DFT-PBEsol predicts that the (001) surface of Co2Ni [I41/amd] (5.2 Å thick film) (remark: doubtful) has a net moment of 1.5 μB/atom. DFT (LDA) predicts that Cu3Au-type MnNi3 has a net moment of 1.1 μB/atom. Experimentally, it has a saturation moment per atom of 1.02 μB (atomically ordered). HSE12 predicts that CoCuPt2NiAl5 [Amm2] has a net moment of 0.2 μB/atom. DFT-PBEsol predicts that MnAu5Ni6 [Pmm2] (remark: doubtful) has a net moment of 0.5 μB/atom. DFT-PBEsol gives the (11-20) surface of CoNiCu6 [P3m1] (3.7 Å thick film) a net moment of 0.3 μB/atom. DFT-HSE06 predicts that the (110) surface of Ta2MnFe [P4/mmm] (6.4 Å film) has a net moment of 0.7 μB/atom. HSEsol gives the (10-10) surface of Y2MnGa3 [P63/mmc] (9.5 Å thick film) a net moment of 0.6 μB/atom. DFT-HSE06 gives a 2D sheet of InCrS3 [Cmc21] (1L) a net moment of 0.6 μB/atom. DFT-PBEsol gives GdZn2Al2 [Fmmm] a net moment of 1.4 μB/atom. DFT-r2SCAN predicts that the (10-10) surface of PrCd2 [P6/mmm] (8.8 Å thick film) has a net moment of 1.0 μB/atom. DFT-r2SCAN gives a slab model of the (110) surface of Ti3Co2Cu (roughly 8 Å in thickness, outermost Co sites occupied by Ir) a net moment of 0.2 μB/atom. HISS gives Co4PdNi [Amm2] (remark: doubtful: the run may have ended in a false, metastable or unconverged electronic or spin state) a net moment of 1.5 μB/atom. DFT-r2SCAN gives MnFeB2 [Pmc21] a net moment of 1.0 μB/atom. Measurements on MnFeB2 (alloy, Pnma) find a saturation moment per atom of 0.6816 μB (magnetometry). DFT-r2SCAN predicts that the (10-10) surface of Fe3Sn [P63/mmc] (9.3 Å thick film) has a net moment of 1.9 μB/atom. DFT-r2SCAN predicts that Li3UO4 [I4/mmm] has a net moment of 0.1 μB/atom. PBEsol+SOC gives MnTiF6 (manganese fluorotitanate) [Fm-3m] a net moment of 0.6 μB/atom.